{"compound": "ScAuGe", "space_group": "F-43m, no. 216", "method": "PBEsol", "average volume per atom [Å³ per atom]": 19.9, "experimental value": "ScAuGe (P63mc): volume = 18.34 Å³/atom (diffraction)"}
{"compound": "CsCl-type AuZn", "system": "under 5 GPa pressure", "method": "PET-MAD-S 1.6 (machine-learned potential)", "average volume per atom [Å³ per atom]": 15.0, "experimental value": "AuZn (Pm-3m) at ambient pressure: volume = 15.48 Å³/atom (diffraction)"}
{"compound": "ZrTiVN3", "space_group": "P3m1, no. 156", "system": "uniaxially strained by -0.8% along [1-100]", "method": "PBEsol", "average volume per atom [Å³ per atom]": 9.8}
{"compound": "HfSn3O8", "space_group": "P-4m2, no. 115", "method": "vdW-DF-cx", "average volume per atom [Å³ per atom]": 11.6}
{"compound": "cadmium(II) sulfide", "space_group": "Cmc2_1, no. 36", "method": "PBEsol", "average volume per atom [Å³ per atom]": 24.9, "experimental value": "CdS (F-43m): volume = 24.81 Å³/atom (diffraction)"}
{"compound": "ordered Hf0.25Zr0.75O2", "space_group": "I-42m, no. 121", "method": "PET-OMAD-S (machine-learned potential)", "average volume per atom [Å³ per atom]": 11.0}
{"compound": "CrNb2CN2", "space_group": "Immm", "system": "+1.2% biaxial strain in the (001) plane", "method": "PBEsol", "average volume per atom [Å³ per atom]": 10.2}
{"compound": "niobium monoarsenide", "space_group": "I4_1md, no. 109", "method": "PBE", "average volume per atom [Å³ per atom]": 17.9, "experimental value": "volume = 17.39 Å³/atom (diffraction)"}
{"compound": "MgLa2Co4Ge4", "space_group": "Cmcm, no. 63", "method": "PBE", "average volume per atom [Å³ per atom]": 17.7}
{"compound": "ordered Ga0.75Al0.25As", "space_group": "P3m1, no. 156", "system": "under 1 GPa pressure", "method": "PBE", "average volume per atom [Å³ per atom]": 23.5}
{"compound": "Ta2NbN3", "space_group": "P3, no. 143", "system": "uniaxially strained by -1.6% along [11-20]", "method": "PBEsol", "average volume per atom [Å³ per atom]": 11.2}
{"compound": "YScN2", "space_group": "Cm, no. 8", "method": "PET-MAD-S 1.6 (machine-learned potential)", "average volume per atom [Å³ per atom]": 13.0}
{"compound": "Zn2Hg2Se3Te", "space_group": "Pm", "system": "at 2 GPa", "method": "Stillinger-Weber (force field)", "average volume per atom [Å³ per atom]": 25.7}
{"compound": "YBaCuRuO5", "space_group": "P4mm", "system": "-0.8% biaxial strain in the (001) plane", "method": "PBEsol", "average volume per atom [Å³ per atom]": 12.5}
{"compound": "Pb2SnTiO6", "space_group": "P4mm, no. 99", "system": "(001) in-plane biaxial strain of -1.5%", "method": "PET-OMat-S (machine-learned potential)", "average volume per atom [Å³ per atom]": 14.2}
{"compound": "NbZrCN", "space_group": "R3m, no. 160", "system": "under 5 GPa pressure", "method": "MACE-MPA-0 (machine-learned potential)", "average volume per atom [Å³ per atom]": 11.6}
{"compound": "1T-SnSSe", "system": "(0001) in-plane biaxial strain of -0.75%", "method": "PBE+D3(BJ)", "average volume per atom [Å³ per atom]": 23.8}
{"compound": "Hg2SnSe2Te", "space_group": "I4/mmm, no. 139", "method": "LDA", "average volume per atom [Å³ per atom]": 24.8}
{"compound": "PbZnTe2", "space_group": "P63mc", "method": "rVV10", "average volume per atom [Å³ per atom]": 34.3}
{"compound": "Si2GeP4", "space_group": "P21/m", "method": "PET-MAD-S 1.6 (machine-learned potential)", "average volume per atom [Å³ per atom]": 22.2}
{"compound": "ordered PbS0.75Se0.125Te0.125", "space_group": "R-3m, no. 166", "system": "uniaxially strained by -1% along [0001]", "method": "SCAN", "average volume per atom [Å³ per atom]": 27.4}
{"compound": "Mn6RuPd", "space_group": "P-6m2, no. 187", "system": "(0001) in-plane biaxial strain of -0.75%", "method": "PBEsol", "average volume per atom [Å³ per atom]": 11.2}
{"compound": "BaFe2PAs", "space_group": "I4mm, no. 107", "method": "PBEsol", "average volume per atom [Å³ per atom]": 18.0}
{"compound": "NiCdCuAl", "space_group": "F-43m", "method": "PBEsol", "average volume per atom [Å³ per atom]": 13.7}